DFT results

r²SCAN+rVV10 gives Sr2CuO2Br2 (I4/mmm, No. 139) a bulk modulus K of 45 GPa.
r²SCAN+rVV10 predicts that MgGeO2(OH)2 (Pm, No. 6) has a bulk modulus K of 146 GPa.
r2SCAN gives MnO2 (P-31m, No. 162) a bulk modulus K of 250 GPa. Experiment gives MnO2 (pyrolusite, P42/mnm) a bulk modulus of 260 GPa (isothermal).
r2SCAN predicts that Mn3Ni4Al (P4/mmm) has a bulk modulus K of 158 GPa.
r2SCAN gives B2 RbH a bulk modulus K of 15 GPa. In experiments on RbH (Pm-3m), the bulk modulus is 18.4 GPa (8-coordinate, high-pressure phase).
r²SCAN+rVV10 predicts that CsCaP3O9 (Pnma, No. 62) has a bulk modulus K of 35 GPa.
r2SCAN predicts that Cu3Sn (Pm-3m, No. 221) has a bulk modulus K of 126 GPa. In the lab, Cu3Sn (Pmmn) shows a bulk modulus of 113.8 GPa (ultrasonic pulse-echo).
r²SCAN+rVV10 gives KFe2P2 (I4/mmm, No. 139) a bulk modulus K of 44 GPa.
PBE gives B1 LiH a bulk modulus K of 36 GPa. As measured, it has a bulk modulus of 33.6 GPa (polycrystal, 298 K, isothermal, 7Li isotope, Murnaghan fit, static compression).
r2SCAN gives VSiP (P4/nmm, No. 129) a bulk modulus K of 174 GPa.
r2SCAN predicts that Mg3Pd4Au3Sn2 (P-3m1) has a bulk modulus K of 122 GPa.
r2SCAN predicts that PbEu2SnTe4 (P4/mmm, No. 123) has a bulk modulus K of 40 GPa.